Computed values

Pd3Cu13 (space group Amm2), neutral Pd-on-Cu antisite (site 6 of 7), 32-atom cell, Pd-rich
functional: r²SCAN+D3(BJ)
formation energy: -0.11 eV

L12 InAg3(311), 6.2 Å thick
functional: DFT (PBEsol)
remark: doubtful
density of states within about 0.2 eV of the Fermi level: 0.389 states/eV per atom

GaNi2La2 (space group Cmmm, no. 65)
functional: HSE06 hybrid DFT
density of states within about 0.2 eV of the Fermi level: 0.550 states/eV per atom

Cu2MgSiS4 (space group I-42m, no. 121)
functional: PET-OMAD-S (machine-learned potential)
volume: 18.2 Å³ per atom
observed: Cu2MgSiS4 (Pmn21): volume 18.83 Å³/atom (293 K, diffraction)

Sr6ZnIn (space group C2/m), Y substituting for Sr (12-fold site), 1 in 24
functional: r2SCAN meta-GGA
substitution energy: 0.90 eV

H6CdI2C2N2O2 (space group P-1, no. 2), neutral interstitial Ar atom (Ar_i), 30-atom cell, μ_i = μ_i(pure element)
functional: r²SCAN+D3(BJ)
formation energy: 1.04 eV

In2PdCa, (001) film, thickness ≈ 8 Å, Al substituted for the outermost In
functional: vdW-DF-cx
remark: doubtful
density of states within about 0.2 eV of the Fermi level: 0.518 states/eV per atom

four-layer hexagonal RuBaO3, Cs-on-Ba substitution (Cs_Ba) (site 1 of 2), 1 of 8 replaced
functional: BEEF-vdW
remark: doubtful: it includes the strain energy of another functional's geometry
substitution energy: 3.51 eV

Bi2Cu2CaO4Se2 (space group I4/mmm, no. 139), neutral Bi antisite on the Cu site (Bi_Cu), 33-atom cell, μ_i = μ_i(pure element)
functional: r²SCAN+D3(BJ)
formation energy: 1.01 eV

CdMgSeTe(010) (space group Cc, no. 9), 8.8 Å thick
functional: DFT-LDA
remark: doubtful: it includes the strain energy of another functional's geometry
surface energy: 0.39 J/m²

GeGa2O4 (space group Ama2, no. 40)
functional: mBEEF
computed widest gap near the Fermi level: 3.919 eV
computed gap between filled and empty levels: 3.919 eV

In5CuY (space group P4/mmm, no. 123), neutral Y interstitial (Y_i), supercell of 28 atoms
functional: DFT (PBEsol)
density of states within about 0.4 eV of the Fermi level: 0.381 states/eV per atom

β-ZnB4O7, Ge-on-B substitution (Ge_B) (site 1 of 2), 1 of 16 replaced
functional: BLYP+D3
net spin moment of the cell: 1 μB
largest spin moment on one atom: 0.404 μB

AlAsO4 (space group P2_1, no. 4), Sb-on-As substitution (Sb_As), 1 of 8 replaced
functional: r²SCANh
computed widest gap near the Fermi level: 5.548 eV
computed gap between filled and empty levels: 5.548 eV

Li2O (space group Fm-3m, no. 225), Re-on-Li substitution (Re_Li), doped with 2.5% rhenium
functional: PBEsol0
computed widest gap near the Fermi level: 2.583 eV
computed gap between filled and empty levels: 2.583 eV
net spin moment of the cell: 2 μB
largest spin moment on one atom: 0.981 μB
observed: undoped Li2O (Fm-3m): optical gap 6.6 eV (optical absorption)

Al3Co(0001) (space group P6_3/mmc, no. 194), 7.5 Å thick
functional: rVV10
remark: doubtful: it includes the strain energy of another functional's geometry
surface energy: 1.62 J/m²

TiCrSiN(11-20) (space group R3m, no. 160), 7.2 Å thick
functional: r2SCAN meta-GGA
remark: doubtful
largest spin moment on one atom: 2.795 μB

V2Y2O7 (space group Fd-3m, no. 227), Ni-on-vanadium substitution (Ni_V), 1 of 8 replaced
functional: DFT (PBEsol)
density of states within about 0.4 eV of the Fermi level: 0.386 states/eV per atom
spin polarisation near the Fermi level: 73.08 %
net spin moment of the cell: 6.781 μB
largest spin moment on one atom: 1.107 μB

CSiO4 (space group P2_1, no. 4), neutral vacancy on the O sublattice (V_O) (site 3 of 4), supercell of 24 atoms
functional: r2SCAN meta-GGA
mean outward shift of the defect site's first shell of neighbours: -0.221 Å
largest shift of a host atom: 0.345 Å

AlCuBaSi2 (space group I-4m2, no. 119), As-on-Si substitution (As_Si), 1 of 10 replaced
functional: r2SCAN meta-GGA
density of states within about 0.4 eV of the Fermi level: 0.297 states/eV per atom

Sn2Mn3(10-11) (space group R-3m, no. 166), 4.5 Å thick
functional: DFT (PBEsol)
remark: not the ground state; doubtful: the cells may be in different spin or electronic states, so their differences needn't come from the stated change
surface energy: 1.25 J/m²

TiMnF6 (space group Fm-3m, no. 225)
functional: HSE06 hybrid DFT
computed widest gap near the Fermi level: 3.627 eV
computed gap between filled and empty levels: 3.627 eV
largest spin moment on one atom: 4.648 μB

ordered HfTe1.5Se0.5 (space group Pm, no. 6)
functional: rev-vdW-DF2
density of states within about 0.4 eV of the Fermi level: 0.244 states/eV per atom
energy of mixing from HfSe2 and HfTe2 in the R-3m structure: 6.436 meV/atom

FeCuPt3Pd4 (space group Fmm2)
functional: EAM (force field)
transverse speed of sound in a polycrystal: 2.085 km/s
elastic Debye temperature: 291.0 K